Simulation summary

VIrAl2 in Fm-3m was studied in PBEsol, where its mean density of states in a window of roughly ±0.4 eV centred on EF equals 0.605 states/eV per atom, its spin polarization near EF equals 64.49 % and its highest spin moment of any atom equals 2.032 Bohr magnetons.
Au3SnSb2 in I4/mmm was studied in PET-MAD-S 1.6 (machine-learned potential), where its lowest optical phonon frequency at Γ (imaginary shown as negative) equals 14.87 cm⁻¹.
Within PBEsol, Y2C2Se in P-1 is found to have an a-axis lattice constant of 3.960 Å, a cell length b of 6.777 Å and a unit-cell parameter c of 7.014 Å.
Within HSE06, a freestanding sheet of FeWO4Cl in P4/nmm (1 layer) (remark: not the ground state) is found to have an ionisation energy of 9.18 eV.
Within r²SCAN, the (10-11) surface of LaZn2As2 in P-3m1 (9.7 Å film) is found to have a mean density of states in a window of roughly ±0.2 eV centred on EF of 0.416 states/eV per atom.
Within PET-OMat-S (machine-learned potential), CrMoCN in P3m1 is found to have a single-crystal elastic constant C44 of 239.7 GPa, a ν (Hill average) of 0.234, a polycrystalline longitudinal sound velocity of 8.550 km/s, a transverse sound velocity vt of the polycrystalline aggregate of 5.041 km/s and a ΘD (elastic) of 788.6 K.
a (101)-oriented TaRu5Si4 surface in P4/mmm (8.6 Å film) was studied in HSE06, where its electron work function equals 4.53 eV.
a (110)-oriented Ti2V2Ir surface in I4/mmm (6.4 Å film) was studied in r²SCAN, where its electron work function equals 4.50 eV.
Hf substituting for Ti (HfTi) in YTi2Co3 in P4/mmm (1 in 8) was studied in r²SCAN, where its a-axis lattice constant equals 3.102 Å, its unit-cell parameter c equals 9.574 Å, its doped-site bond distance d_avg, averaged over the 8 nearest neighbours equals 2.658 Å and its volume change per atom equals 5.693 %.
Within PBEsol, the (100) surface of CdZn4S3Te2 in Imm2 (8.1 Å film) is found to have an E_vac − E_CBM of 3.83 eV.
Zr substituting for Ta (ZrTa) in Sn2BiTaO6 in R3 (1 in 4) was studied in TM, where its computed widest gap in the density of states around EF equals 1.972 eV and its computed ε(lowest unoccupied) − ε(highest occupied) equals 0.000 eV.
Within PBEsol, SrHf14Si9 in C2/m (middle pair) is found to have a mean density of states in a window of roughly ±0.4 eV centred on EF of 0.541 states/eV per atom.
Within HSE06, Sn substituting for In (SnIn) (site 1 of 4) in In4GaAl2N7 in Cm (1 in 8) is found to have a computed widest gap in the density of states around EF of 1.268 eV and a computed ε(lowest unoccupied) − ε(highest occupied) of 0.000 eV.
A neutral Ge monovacancy (VGe) (next to 2 Ge and 8 Nb) in Nb4WGe3 in C2/c (32-atom cell) was studied in HSE06 (remark: doubtful: the average over energy may be far from the value at the Fermi level itself, and can even change the other way), where its mean density of states in a window of roughly ±0.4 eV centred on EF equals 0.405 states/eV per atom.
Within HSE06, a (110)-oriented SrCaSn surface in F-43m (10.9 Å film) is found to have a computed smallest direct gap of 1.017 eV.
Within rVV10, a freestanding sheet of NpSeO5 in P2_1/m (1 layer) is found to have a total magnetic moment per atom of 0.14 μB/atom.
Within HSE06, K substituting for Mo (KMo) in α-MoB2 in P6/mmm (1 in 8) is found to have a ΔE_sub of 4.09 eV.
Within r2SCAN+rVV10, NbNiAl2 in P4/mmm is found to have an atomic volume of 14.1 Å^3/atom.
Ta substituting for Zr (TaZr) (7-fold site) in Zr5Ge4 in P6_3/mcm (1 in 20) was studied in PET-OMat-S (machine-learned potential), where its ΔE_sub equals 1.13 eV.
Within r²SCAN, a neutral Rb-on-Cs antisite in CsRbK2Cl4 in P2/m (32-atom cell, from the pure elements) is found to have a formation energy of -0.02 eV.
Within r²SCAN, neutral interstitial Co (Co_i) in FeCoNi4S8 in I-4m2 (28-atom cell, from the pure elements) is found to have a formation energy of 0.46 eV.
a (100)-oriented NiCu3 surface in I4/mmm (8.9 Å film) was studied in r2SCAN+rVV10 (remark: doubtful: it includes the strain energy of another functional's geometry), where its surface formation energy equals 2.31 J/m2.
PbSnSeTe in Pmm2 was studied in HSE06, where its computed ε(lowest unoccupied) − ε(highest occupied) equals 0.118 eV.
Within r²SCAN, Rh6TiAl in Pmm2 is found to have a mean density of states in a window of roughly ±0.4 eV centred on EF of 0.931 states/eV per atom and a ΔH_mix relative to Rh3Al (Pmmn) and Rh3Ti (Pmmn) of 11.94 meV atom⁻¹.
Within optPBE-vdW, a (110)-oriented BiF3 surface in Cmcm (13.7 Å film) is found to have an ionisation energy of 7.71 eV.
A neutral vanadium-on-Hf antisite (site 2 of 2) in Hf4VC5 in R-3m (30-atom cell) was studied in PBEsol, where its mean density of states in a window of roughly ±0.4 eV centred on EF equals 0.294 states/eV per atom.
Within optPBE-vdW, a neutral Cu monovacancy (VCu) in AgCuNiSn in P2_1/m (32-atom cell) is found to have a mean density of states in a window of roughly ±0.4 eV centred on EF of 0.401 states/eV per atom.
Cu substituting for Al (CuAl) in gamma-TiAl (1 in 16) was studied in r2SCAN+rVV10, where its ΔE_sub equals 0.86 eV.
a (010)-oriented K2Ag2GeSe4 surface in Fddd (10.2 Å film) was studied in HSE06, where its computed E_gap equals 2.44 eV. Experimentally, bulk K2Ag2GeSe4 (orthorhombic) has a band gap of 2.0 eV.
a (10-10)-oriented FeCoNi2 surface in P-3m1 (6.4 Å film) was studied in MEAM (force field), where its surface formation energy equals 1.85 J/m2.
Within r²SCAN, Au substituting for Zn (AuZn) in Ba2ZnAl2 in C2/m (1 in 7) is found to have an a-axis lattice constant of 8.327 Å, a cell length b of 10.44 Å, a unit-cell parameter c of 4.359 Å, a doped-site bond distance d_avg, averaged over the 4 nearest neighbours of 2.576 Å and a volume change per atom of -0.215 %.
InGa4N5 in P1 was studied in PBE0, where its computed E_gap equals 2.91 eV. Experimentally, InGa4N5 (alloy, P63mc) has a band gap of 2.66 eV (film, 45 nm, band-edge photoluminescence peak).